Computed values

- BiSb3S3Te3 (No. 160): PET-OMat-S+D3(BJ) (machine-learned potential) (remark: without LO-TO splitting) highest phonon wavenumber at q = 0 (without LO–TO splitting) 224 cm-1
- Ni2OS (No. 187), at 10 GPa: DFT-PBEsol mean atomic volume 10.1 Å^3/atom
- Ni3SeO6 (No. 146): DFT (r2SCAN) (remark: not the ground state) mean atomic volume 9.7 Å^3/atom
- magnesium oxide (No. 136): PET-OMAD-S (machine-learned potential) mean atomic volume 12.5 Å^3/atom; vs expt.: MgO (Fm-3m): volume = 9.34 Å³/atom (diffraction)
- TaNb2V2N5 (No. 160): PET-OMAD-S (machine-learned potential) C44 158.1 GPa, isotropic Poisson ratio (VRH) 0.323, polycrystalline longitudinal sound velocity 7.048 km/s, shear sound speed (polycrystalline) 3.603 km/s, Debye temperature from elastic wave velocities 562.9 K
- Bi5SbSe6 (No. 156): PBE+D3(BJ) mean atomic volume 28.8 Å^3/atom
- NbMo (No. 166): PW91 formation energy from the elements 0.26 eV/atom
- SnGe3Se4, sheet: rSCAN (remark: doubtful: it relaxed to a cell whose proportions differ from the given one's by over 8%) hole eff. mass (directional harmonic avg.) 0.318 m₀